First-principles data

Ti2BP [P63/mmc] by PET-OMAD-S (machine-learned potential) (remark: without LO-TO splitting) → ω_max(Γ) 586 cm⁻¹
trigonal potassium hexafluorobismuthate [P312] by MVS → average electron effective mass 1.86 m_0
chalcopyrite CuTlTe2 by DFT (r2SCAN) → V/N 31.5 Å³/atom
tetragonal Ba2ZnCu [P4/mmm] by DFT (LDA) (remark: doubtful) → Fermi-surface average of vF 3.770 10⁵ m/s
orthorhombic Sc4As3Te [Cmmm] by r²SCAN+SOC → ΔHf -1.57 eV per atom
tetragonal NaPtPS4 [I4/mcm] by DFT (PBEsol) → V/N 23.1 Å³/atom
tetragonal V2Co [I4/mcm], on the lattice of Ta2Co by HSE03 (remark: without LO-TO splitting) → ω_max(Γ) 252 cm⁻¹
orthorhombic TiRu7 [Fmm2] by DFT (r2SCAN) → density of states within about 0.2 eV of the Fermi energy 0.877 states/eV per atom
monoclinic Ta4NiIr7 [C2/m], -1% biaxial strain in the (001) plane by DFT (r2SCAN) → calculated energy band gap 0.00 eV
YbPdLi4 [F-43m] by DFT (r2SCAN) → lowest optical-branch frequency at the BZ center (negative for an imaginary mode) -77.78 cm⁻¹
PtCoO2 [R-3m], +0.75% shear strain between [0001] and [11-20] by DFT (PBEsol) → λe-ph 0.075, 300 K electron mean free path 55.95 nm
Ti2S3Se [P-3m1], on the lattice of Hf2S3Se by rVV10 → lowest optical-branch frequency at the BZ center (negative for an imaginary mode) -123.7 cm⁻¹
tetragonal Be2CuGaTe4 [I-42m] by PET-OMat-S (machine-learned potential) → lowest optical-branch frequency at the BZ center (negative for an imaginary mode) 72.29 cm⁻¹
GdCuO2 [P63/mmc] by EV93 → largest single-site spin moment (m_max) 6.735 μ_B
wolframite-type magnesium tungstate by DFT (PBEsol) → bulk modulus 145 GPa [observed: bulk modulus 144 GPa (single crystal, high-pressure single-crystal diffraction of Macavei and Schulz)]
Zr2VW [R-3m] by WC (remark: doubtful: it includes the strain energy of another functional's geometry) → ΔHf 0.16 eV per atom
monoclinic SrLi2SiSSe3 [Cm] by MACE-MPA-0 (machine-learned potential) → G_VRH 21.41 GPa, polycrystalline Young's modulus (Hill) 54.83 GPa, polycrystalline Poisson's ratio ν (Hill average) 0.281, longitudinal sound speed in the polycrystalline material 4.421 km/s, polycrystalline shear wave velocity 2.441 km/s, θD^el 284.6 K
Rb2Au2Se3S [Amm2] by DFT (PBEsol) → lowest optical-branch frequency at the BZ center (negative for an imaginary mode) 24.41 cm⁻¹
orthorhombic LuGeNO2 [Imma] by optB88-vdW (remark: doubtful: it includes the strain energy of another functional's geometry) → ΔHf -1.93 eV per atom
tetragonal K2CdZrO4 [I-4] by DFT (LDA) → average electron effective mass 0.57 m_0
B2 RhGa by DFT (r2SCAN) (remark: without LO-TO splitting) → ω_max(Γ) 190 cm⁻¹
YSi2 [P6/mmm], +1.6% uniaxial strain along [0001] by hybrid DFT (HSE06) → calculated energy band gap 0.00 eV [observed: unstrained YSi2 (phase not stated): band gap 0 eV (metallic, no gap)]
monoclinic Sn3PbGe8 [Cm] by DFT (r2SCAN) → ΔHf 0.10 eV per atom
rhombohedral Sc2ZnSnO6 [R3], -2% uniaxial strain along [0001] by DD-r²SCANH → calculated energy band gap 5.88 eV
Mg2Cd3SSe4 [Imm2] by DFT (PBEsol) (remark: without LO-TO splitting) → ω_max(Γ) 302 cm⁻¹
rhombohedral Al6Si5 [R-3c] by revPBE0 → V/N 19.3 Å³/atom
tetragonal ZrPbO4 [I-4m2], on the lattice of ZrSnO4 by HSE06+BSE → binding energy Eb of the lowest-energy direct exciton 0.438 eV, n(589 nm) with excitonic effects 2.267
tetragonal LaAgTe2 [P-421m] by DFT (r2SCAN) (remark: doubtful) → directionally averaged hole effective mass (harmonic mean) 0.516 m_0
orthorhombic HfPb2GeO8 [Cmm2] by DFT (r2SCAN) → lowest optical-branch frequency at the BZ center (negative for an imaginary mode) 70.24 cm⁻¹, κl,avg (300 K) 12.30 W m⁻¹ K⁻¹, isotropic average of the lattice thermal conductivity tensor at 300 K in the absence of isotopic disorder 12.35 W m⁻¹ K⁻¹
tetragonal SrMgPtGe2 [I-4m2] by hybrid DFT (HSE06) → density of states within about 0.2 eV of the Fermi energy 0.260 states/eV per atom, G_VRH 48.45 GPa, polycrystalline Young's modulus (Hill) 120.6 GPa, C11 134.8 GPa, C12 38.28 GPa, C13 52.07 GPa
tetragonal TaW4 [I4/mmm] by rev-vdW-DF2 → ΔHf -0.08 eV per atom
W4TiN5 [P-6m2] by DFT (PBEsol) → lowest optical-branch frequency at the BZ center (negative for an imaginary mode) 67.22 cm⁻¹, ρph(300 K) in the ab plane 46.80 μΩ cm, phonon contribution to the c-axis resistivity at 300 K 191.3 μΩ cm, λe-ph 1.209, 300 K electron mean free path 1.963 nm